DFT results

Calculations on hexagonal TaSi₂N₄ (P6₃/mmc) with r2SCAN yield a bulk modulus B0 of 109 GPa.

Calculations on orthorhombic MgWO₄ (Cmmm) with r2SCAN yield a bulk modulus B0 of 155 GPa. Experimentally, MgWO4 (wolframite, P2/c) has a bulk modulus of 160 GPa (powder, high-pressure x-ray diffraction).

With r2SCAN, we obtain for beta-USi₂ (P6/mmm) a bulk modulus B0 of 106 GPa.

Calculations on cinnabar (HgS) (P3₂21) with r2SCAN+rVV10 yield a bulk modulus B0 of 25 GPa. Experiment gives it a bulk modulus of 19.4 GPa (α (cinnabar), 298 K).

With r2SCAN, we obtain for Ca6SiBi2 (P21/c) a bulk modulus B0 of 25 GPa.

Calculations on tetragonal TiWO₅ (I4) with r2SCAN+U yield a bulk modulus B0 of 172 GPa.

With r2SCAN+rVV10, we obtain for K2Ba6Pt3 (P-3m1) a bulk modulus B0 of 11 GPa.

With r2SCAN, we obtain for SrMgMo4O14 (P-1) a bulk modulus B0 of 26 GPa.

With r2SCAN+U, we obtain for rocksalt MnO (Fm3̄m) a bulk modulus B0 of 161 GPa. Experiment gives it a bulk modulus of 142 GPa (manganosite, adiabatic, compression data refitted with Birch-Murnaghan equation).

Calculations on monoclinic K₂GaAlSn₄ (Cc) with r2SCAN yield a bulk modulus B0 of 38 GPa.

With r2SCAN, we obtain for monoclinic Ag₄AsPSe₆ (Cm) a bulk modulus B0 of 41 GPa.

Calculations on CsBaP (Pnma) with r2SCAN+rVV10 yield a bulk modulus B0 of 24 GPa.

Calculations on hexagonal ZrTiInC (P6₃mc) with PBEsol yield a bulk modulus B0 of 132 GPa. In the lab, ZrTiInC (P63/mmc) shows a bulk modulus of 131 GPa (anvil cell compression).

With r2SCAN, we obtain for pyrochlore Y₂Ti₂O₇ a bulk modulus B0 of 204 GPa. As measured, it has a bulk modulus of 204 GPa (high-pressure X-ray diffraction).

With r2SCAN, we obtain for orthorhombic LiAlSi₃C₄ (Pmn2₁) a bulk modulus B0 of 192 GPa.

Calculations on cubic Sc₄C₃ (I4̄3d) with r2SCAN yield a bulk modulus B0 of 118 GPa. In the lab, it shows a bulk modulus of 157 GPa.

With r2SCAN, we obtain for orthorhombic CuBe₂BS₄ (Pmn2₁) a bulk modulus B0 of 108 GPa.

With r2SCAN+rVV10, we obtain for orthorhombic K₃NaMg₂Si₂O₈ (Pca2₁) a bulk modulus B0 of 66 GPa.

With r2SCAN, we obtain for Lu3ZrN4 (Cmmm) a bulk modulus B0 of 208 GPa.

With r2SCAN+rVV10, we obtain for rhombohedral MgCdSe₄ (R3̄) a bulk modulus B0 of 59 GPa.

Calculations on monoclinic CsRbHfWB₂O₉ (P2₁) with r2SCAN yield a bulk modulus B0 of 26 GPa.

With r2SCAN+U, we obtain for orthorhombic FePt₃O₆ (Cmmm) a bulk modulus B0 of 220 GPa.

Calculations on Ca3CdO4 (R-3m) with r2SCAN yield a bulk modulus B0 of 124 GPa.

With r2SCAN, we obtain for rhombohedral YGe₂Si₆O (R3̄m) a bulk modulus B0 of 96 GPa.

Calculations on monoclinic SrLa₂O₂(O₂)₂ (C2/m) with r2SCAN yield a bulk modulus B0 of 111 GPa.

With r2SCAN, we obtain for tetragonal Mg₄NiGe (P4/nbm) a bulk modulus B0 of 61 GPa.

Calculations on orthorhombic FeAsP (Pmn2₁) with r2SCAN yield a bulk modulus B0 of 167 GPa.

With PBEsol, we obtain for Ti6Os5Zn (P4/mmm) a bulk modulus B0 of 233 GPa.

Calculations on trigonal Cu₂CmBS₄ (P3₁21) with r2SCAN yield a bulk modulus B0 of 91 GPa.

Calculations on hexagonal V₂SiAs (P6̄m2) with PBEsol yield a bulk modulus B0 of 168 GPa.

Calculations on orthorhombic CsNa₂Ge₂Cl₇ (Fmm2) with r2SCAN yield a bulk modulus B0 of 15 GPa.

With PBEsol, we obtain for Zr3B3N (Cmcm) a bulk modulus B0 of 229 GPa.